Computed values

We ran MACE-MPA-0 (machine-learned potential) on WTiS$_2$Se$_2$ [P$\bar{6}$m2] (remark: doubtful: it includes the strain energy of another functional's geometry) and found that its ΔH$_f$ is -0.82 eV/atom.
We ran MS2 on the Ag-Ga compound Ag$_3$Ga$_4$ [Amm2] (remark: doubtful: it includes the strain energy of another functional's geometry) and found that its ΔH$_f$ is 0.03 eV/atom.
We ran LDA on the cadmium mercury telluride CdHgTe$_2$ [P3m1] (ordered P3m1 structure with 25% unlike-atom pairs) (remark: doubtful: it includes the strain energy of another functional's geometry) and found that its ΔH$_f$ is -0.21 eV/atom.
When TiHfCN [P4/mmm] is calculated with PET-OMAD-S (machine-learned potential), the ΔH$_f$ is -1.45 eV/atom.
We ran GGA-PBEsol on HfTiO4 [C2/m] (remark: doubtful: it includes the strain energy of another functional's geometry) and found that its ΔH$_f$ is -3.26 eV/atom. In the lab, HfTiO4 (orthorhombic alpha-PbO2 type, disordered, Pbcn) shows a formation enthalpy of -2034 kJ/mol (powder, 298 K, oxide-melt solution calorimetry with tabulated oxide enthalpies).
We ran PBE+U on the cesium vanadium fluoride CsV$_3$F$_{10}$ [Pmma] and found that its ΔH$_f$ is -3.20 eV/atom.
When L12 Au$_3$Ag is calculated with PET-OMat-S (machine-learned potential), the ΔH$_f$ is -0.06 eV/atom.
We ran GGA-PBEsol on yttrium orthoniobate (YNbO$_4$) [P$\bar{4}$m2] (remark: doubtful: it includes the strain energy of another functional's geometry) and found that its ΔH$_f$ is -3.07 eV/atom.